crystal & space group & case & functional & calculated smallest direct gap [eV] & experiment \\
\hline
(001) Na2Be2O3 surface & P2_1/c & 12.3 Å film & DFT-PBEsol & 3.111 & - \\
titania & - & (100) surface slab, about 9 Å thick, with S for the outermost O & RPBE & 0.233 & - \\
(11-20) digallium tritelluride surface & R-3m & 4.1 Å film & DFT-PBEsol & 1.166 & - \\
(100) ordered In0.5Ga0.5P surface & Pmn2_1 & 6.0 Å film & HSE06@PBE & 1.172 & bulk In0.5Ga0.5P (alloy, F-43m): band gap 1.98 eV \\
MgZnO2 & P3m1 & (11-20) surface, 9.8 Å film & HSE06@PBE & 3.868 & MgZnO2 (alloy, P63mc): band gap 4.5 eV (film) \\
BiSbS3 & Cm & two-dimensional (2D) nanosheet, 2 layers & DFT-HSE06 & 1.495 & - \\
(11-20) YAlN2 surface & P3m1 & 6.9 Å film & HSEsol & 2.581 & - \\
SnSb2Te4 & R-3m & two-dimensional (2D) nanosheet, 2 layers & HSEsol & 0.522 & - \\
(11-20) MgCdZnTe3 surface & P3m1 & 9.1 Å film & DFT-PBE & 1.770 & - \\
(100) CdSb2 surface & Pna2_1 & 11.3 Å film & PBE+D3(BJ) & 0.900 & - \\
silicon(IV) sulfide & P2_1/c & - & DFT-HSE06 & 4.173 & - \\
(11-20) Rb2PdC2 surface & P-3m1 & 10.7 Å film & DFT-PBE & 1.514 & bulk Rb2PdC2 (P-3m1): smallest direct gap 2.77 eV (powder, diffuse reflectance) \\
(100) BiSbSe3 surface & Pnma & 5.8 Å film & PBE+D3(BJ) & 1.243 & - \\
(11-20) Cd2AsCl surface & P3m1 & 8.9 Å film & DFT-r2SCAN & 1.016 & - \\
(110) HfNF surface & F-43m & 5.4 Å film & DFT-PBEsol & 2.910 & - \\
(010) Ga3AlP2As2 surface & Cm & 6.0 Å film & MS2 & 0.687 & - \\
ZrAsBr & P3m1 & two-dimensional (2D) nanosheet, 1 layer & optB88-vdW & 1.864 & - \\
InGaSb2 & P3m1 & (11-20) surface, 9.1 Å film & HSEsol & 1.507 & bulk Ga0.5In0.5Sb (alloy, F-43m): band gap 0.43 eV \\
(11-20) ordered Al0.5Ga0.5N surface & P3m1 & 4.7 Å film & PBE0@PBE & 3.590 & - \\
(110) niobium mononitride surface & I4_1md & 17.5 Å film & DFT (LDA) & 0.295 & - \\
(010) ordered Ga0.75In0.25N surface & Cm & 6.6 Å film & HSE06@PBE & 2.207 & Ga0.75In0.25N (alloy, wurtzite, P63mc): band gap 2.71 eV (film, spectroscopic ellipsometry) \\
(111) c-elemental silicon surface & - & 15.7 Å film, hydrogen-capped & DFT-PBE & 1.602 & bulk Si (diamond, Fd-3m): smallest direct gap 3.4 eV (approximate) \\
ZrSSe & P-3m1 & two-dimensional (2D) nanosheet, 2 layers & PBE0@PBE & 3.000 & - \\
(11-20) zinc germanium dinitride surface & R3m & 9.7 Å film & HSE06+D3(BJ) & 1.219 & bulk ZnGeN2 (Pna21): band gap 3.2 eV (powder, diffuse reflectance at room temperature) \\